[r2SCAN] RbAu3Al4 (P4/mmm): formation energy = -0.3 eV/atom
[r2SCAN] LiCu2Ge (#225): volume = 12 Å³/atom [measured: volume 12.78 Å³/atom (diffraction)]
[Boltzmann equation in r2SCAN+rVV10] AgZnGaTe3 (#8): share of the lattice thermal conductivity that is tunnelling between modes at 300 K by the Boltzmann equation in r2SCAN = 2.15 %, ratio of the best direction's lattice thermal conductivity to the worst's at 300 K by the Boltzmann equation in r2SCAN = 1.36, lattice thermal conductivity in its worst direction at 300 K by the Boltzmann equation in r2SCAN = 2.55 W/(m K), mean width of the phonons, as a share of their frequency, at 300 K by the Boltzmann equation in r2SCAN = 2.18 %, mean lattice thermal conductivity at 300 K by the Boltzmann equation in r2SCAN = 2.94 W/(m K)
[r2SCAN, with independent particles] Mg3IrO6 (R-3), gap: own, wavelength: 248, period: 100, width: 30, height: 150: film's refractive index n at 248 nm = 1.99, film's extinction coefficient k at 248 nm = 0.31